DFT results

## ordered Si₀.₅Ge₀.₅ (space group R3m)
DFT-PBEsol results
direction-averaged hole mass m_h (harmonic mean): 0.176 m0

## Nb1 V2 W3 (space group Cmmm)
SevenNet-l3i5 (machine-learned potential) results
softest optical mode frequency at q = 0 (negative if unstable): 44.97 cm-1

## Eu3 Ge1 O5 (space group R3m)
PBE+U results
a-axis lattice constant: 7.648 angstrom
length of lattice vector c: 27.17 angstrom

## ordered In₀.₇₅Ga₀.₂₅Se (space group P3m1), -2% uniaxial strain along [11-20]
PBE+D3(BJ) results
direction-averaged hole mass m_h (harmonic mean): 0.161 m0
E(ε) − E(0): 2.417 meV/atom
uniaxial stress σ (positive in tension): -1.290 GPa

## Ti3AlN (space group Pm-3m), +1.5% biaxial strain in the (001) plane
MACE-MPA-0 (machine-learned potential) results
V/N: 14.3 Å^3/atom

## Eu1 Pb1 Pd1 (space group Pnma)
PBE+U results
a-axis lattice constant: 7.658 angstrom
b lattice parameter: 4.822 angstrom
length of lattice vector c: 8.493 angstrom
experimental value: a = 7.524, b = 4.76, c = 8.268 Å (Guinier powder X-ray diffraction, on the paper's own axes)

## Al1 Ir1 Ru1 Ti1 (space group P4mm), +3.6% biaxial strain in the (110) plane
DFT-r2SCAN results
remark: without LO-TO splitting
highest Γ-point phonon frequency: 376 cm-1

## Mo1 Nb1 Ru6 (space group P6̄m2)
SCAN results
density of electronic states g(E) within roughly 0.2 eV on either side of the Fermi level: 1.199 states/eV per atom

## lithium bromide (LiBr) (space group P6₃/mmc)
DFT-r2SCAN results
shear sound speed (polycrystalline): 2.201 km s⁻¹
elastic-constant Debye temperature T_D: 265.0 K
experimental value: LiBr (Fm-3m): transverse speed of sound 2.07 km/s (at 298 K); LiBr (rock salt, Fm-3m): Debye temperature 250.6 K (295 K, from elastic constants, Hill average of room-temperature elastic constants)

## Al1 As1 In1 P1 (space group R3m)
DFT (LDA) results
calculated E_g (direct): 0.632 eV

## sodium hexafluoroarsenate (NaAsF₆) (space group Fm3̄m)
DFT-PBE results
remark: doubtful
direction-averaged hole mass m_h (harmonic mean): 6.301 m0

## C1 Na4 O6 Zr1 (space group C2), +1.5% biaxial strain in the (010) plane
DFT (LDA) results
V/N: 13.5 Å^3/atom